Simulation summary

With LDA, we obtain for Rb2SrCd2O4 (C2/m) a calculated band gap of 1.35 eV.

In the lab, Pt3Al (P4/mbm) shows a formation enthalpy of -280 kJ/mol (quoted from the de Boer 1988 and Pretorius 1991 compilations). With WC, we obtain for hexagonal Pt3Al (P-6m2) a formation energy of -0.48 eV per atom.

Calculations on rhombohedral Sc4S (R-3m) with MACE-MPA-0 (machine-learned potential) (remark: without LO-TO splitting) yield a highest zone-center phonon frequency of 322 cm⁻¹.

Calculations on rhombohedral ordered PbS0.2Se0.8 (R3m) with r2SCAN yield a mean electron effective mass of 0.40 electron masses.

Calculations on L21 MnRh2Ti (on the lattice of MnRh2Ga) with SevenNet-0 (machine-learned potential) yield a lowest optical phonon at the zone centre (negative if imaginary) of 93.42 cm⁻¹.

Calculations on monoclinic LuSc3Ti2Co6 (Cm) with PBEsol yield a net magnetic moment of 0.17 μB per atom.

With r2SCAN+D3(BJ), we obtain for rhombohedral C2BiSbO6 (R3m) a formation energy of -1.28 eV per atom.

Calculations on monoclinic SnZnSeTe (Pm) with HSE06 yield a calculated smallest direct gap of 0.452 eV, a hole mass (harmonic mean over directions) of 0.136 m_e, a shear modulus (Hill average) of 12.83 GPa, a Young's modulus (Hill average) of 31.05 GPa, a Poisson's ratio (Hill average) of 0.210 and a longitudinal speed of sound in a polycrystal of 2.583 km/s.

Calculations on V2AlC MAX phase (P63/mmc) (-1% biaxial strain in the (11-20) plane) with r2SCAN yield a density of states within about 0.2 eV of the Fermi level of 0.533 states/eV per atom, an energy relative to the unstrained cell of 3.054 meV/atom and a mean in-plane stress, positive in tension of -4.180 GPa.

With PBEsol, we obtain for tetragonal MgRhNi2C (P4/mmm) (on the lattice of MgCoNi2C) a resistivity times mean free path, ρλ (in the basal plane) of 18.33 10⁻¹⁶ Ω m² and a resistivity times mean free path, ρλ (along c) of 9.872 10⁻¹⁶ Ω m².

With MACE-MPA-0 (machine-learned potential), we obtain for trigonal InGa5P3Sb3 (P3m1) (remark: without LO-TO splitting) a highest zone-center phonon frequency of 331 cm⁻¹.

With PET-MAD-S 1.6+D3(BJ) (machine-learned potential), we obtain for ScRhTe (F-43m) (+2.25% biaxial strain in the (001) plane, other dimensions held) an energy relative to the unstrained cell of 16.46 meV/atom and a mean in-plane stress, positive in tension of 5.473 GPa.